Computed values

r2SCAN meta-GGA gives a Ba atom occupying a La lattice site in Cu$_2$La$_2$O$_5$ [P4$_2$/m] (site fraction 1/8) a lattice constant a of 6.700 Å, a lattice constant c of 5.534 Å, a mean distance from the doped site to its 8 nearest neighbours of 2.688 Å and a change in volume per atom of 1.633 %.
N12-SX gives the (100) face of Al$_2$As$_3$B [I-4m2] (9.4 Å thick) a calculated smallest direct gap of 1.332 eV.
SOGGA gives the (100) face of AlAu$_2$ [Pnma] (6.8 Å thick) (remark: doubtful: it includes the strain energy of another functional's geometry) a surface energy of 1.50 J/m2.
HSE12s predicts that AuCa$_2$Pd$_3$ [R-3m] has a density of states within about 0.4 eV of the Fermi level of 0.295 states/eV per atom.
r2SCAN meta-GGA predicts that the (100) face of CaIrSn [P4/nmm] (4.4 Å thick) has a mean distance to the nearest neighbour of 2.699 Å, a distance between the film's outermost nuclei of 2.891 Å and a shortest distance between two atoms of 2.666 Å.
r2SCAN meta-GGA predicts that a neutral Mo vacancy in MoN$_3$Y [Ama2] (30 atoms/cell) has a largest spin moment on one atom of 0.459 μB.
HSE12 gives the (110) face of NiPt$_3$ [Pmmm] (8.8 Å thick) (remark: doubtful: it includes the strain energy of another functional's geometry) a surface energy of 1.36 J/m2.
r2SCAN meta-GGA predicts that the (110) face of Au$_2$RuY$_3$ [P4/mmm] (9.8 Å thick) has a mean distance to the nearest neighbour of 2.914 Å, a distance between the film's outermost nuclei of 7.593 Å and a shortest distance between two atoms of 2.758 Å.
HISS gives Ca4Pb6As6O24BrCl [P-3] an energy of mixing from Ca2Pb3As3O12Cl and Ca2Pb3As3O12Br in the P63/m structure of -0.178 meV/atom.
DFT-LDA predicts that Y2Ir3Zn [R-3m] has a density of states within about 0.4 eV of the Fermi level of 0.727 states/eV per atom.
r2SCAN meta-GGA gives TlCdSbBr6 [P312] a mean electron mass of 1.07 m_e.
DFT (PBEsol) predicts that Si$_6$Sn [Cm] has a lattice constant a of 6.833 Å, a lattice constant b of 3.945 Å and a lattice constant c of 22.79 Å.
DFT (PBEsol) predicts that Al$_2$Ga$_2$LaY [P-3m1] has a density of states within about 0.2 eV of the Fermi level of 0.677 states/eV per atom, a shear modulus (Hill average) of 50.02 GPa, a Young's modulus (Hill average) of 121.3 GPa, an elastic constant C11 of 168.6 GPa, an elastic constant C12 of 40.82 GPa and an elastic constant C13 of 49.15 GPa.
DFT (PBEsol) gives the (001) face of CY$_2$ [Fd-3m] (7.7 Å thick) a surface energy of 0.96 J/m2.
r2SCAN meta-GGA predicts that Co$_3$U [R-3m] has a lattice constant a of 4.730 Å and a lattice constant c of 23.85 Å. In experiments on it, a = 4.849, c = 24.317 Å (PuNi3 type, X-ray diffraction).
r²SCAN+D3(BJ) gives a Zr atom occupying a Ni lattice site in CdI2-type NiO$_2$ (site fraction 1/9) (remark: doubtful) a lattice constant c of 4.502 Å.
HSE06 hybrid DFT predicts that a neutral Ge vacancy in YIr6Ge3Si [P-6m2] (33-atom cell) has a density of states within about 0.4 eV of the Fermi level of 0.329 states/eV per atom.
r²SCAN+rVV10 predicts that a neutral Sc vacancy in Al$_3$CoSc$_2$ [P6$_3$/mmc] (supercell size: 36 atoms, reference: pure elements) (remark: doubtful: it includes the strain energy of another functional's geometry) has a defect formation energy of 2.88 eV.
MACE-MPA-0 (machine-learned potential) gives ZrTa2WC4 [R3m] a bulk modulus of 354 GPa.
r²SCAN+D3(BJ)-ATM gives a Sb atom occupying a Te lattice site in F$_2$Ra$_2$Te [I4/mmm] (site fraction 1/5) a net spin moment of the cell of 1 μB and a largest spin moment on one atom of 0.587 μB.
rMS-RPBEl gives the (101) surface of B11 TiAg [P4/nmm] (13.5 Å film) a work function of 3.92 eV.
rVV10 gives Bi$_2$Hg [P-3m1] a density of states within about 0.2 eV of the Fermi level of 0.314 states/eV per atom.
r2SCAN meta-GGA predicts that Ag$_{11}$CaZn [P-1] has a density of states within about 0.4 eV of the Fermi level of 0.297 states/eV per atom.
r2SCAN meta-GGA predicts that the (010) surface of Sc3Hf2NbN6 [C2/m] (14.1 Å film) has a density of states within about 0.2 eV of the Fermi level of 0.425 states/eV per atom.
MACE-MPA-0 (machine-learned potential) gives a neutral Cr-on-Ti antisite in Cr$_2$Hf$_2$N$_5$Ti [R-3m] (supercell size: 40 atoms, reference: pure elements) a defect formation energy of 2.69 eV.
DFT-LDA predicts that a Te atom occupying a S lattice site (site 2 of 2) in SSeZr [Pmn2$_1$] (doped with 6.25% tellurium) has a calculated widest gap near the Fermi level of 0.510 eV and a calculated gap between filled and empty levels of 0.510 eV. Measurements on undoped SSeZr (alloy, P-3m1) find a band gap of 1.32 eV (optical absorption).
MACE-MPA-0 (machine-learned potential) gives Co$_6$MgScTi$_4$ [I4/mmm] a volume of 13.6 Å³/atom.
HSE06 hybrid DFT gives a neutral Rh-on-Al antisite in Al$_3$Hf$_3$PdRh$_2$ [P31m] (supercell size: 27 atoms, reference: pure elements) (remark: doubtful: it includes the strain energy of another functional's geometry) a defect formation energy of 0.49 eV.
HSE06+D3 predicts that Se$_4$SnZr [P2$_1$/m] has a calculated band gap of 1.30 eV.
DFT (PBEsol) predicts that Al$_2$Cu$_8$Ga [P-1] (remark: doubtful: it relaxed to a cell whose proportions differ from the given one's by over 8%) has a lowest optical phonon at the zone centre (negative if imaginary) of 104.6 cm⁻¹.
DFT (PBEsol) gives the (100) face of tetragonal AgO$_3$Ta (8.3 Å thick) an electron affinity of 4.19 eV.
HSE06 hybrid DFT gives CaO$_5$V$_2$ [Pmmn] a calculated gap between filled and empty levels of 3.241 eV and a largest spin moment on one atom of 0.783 μB.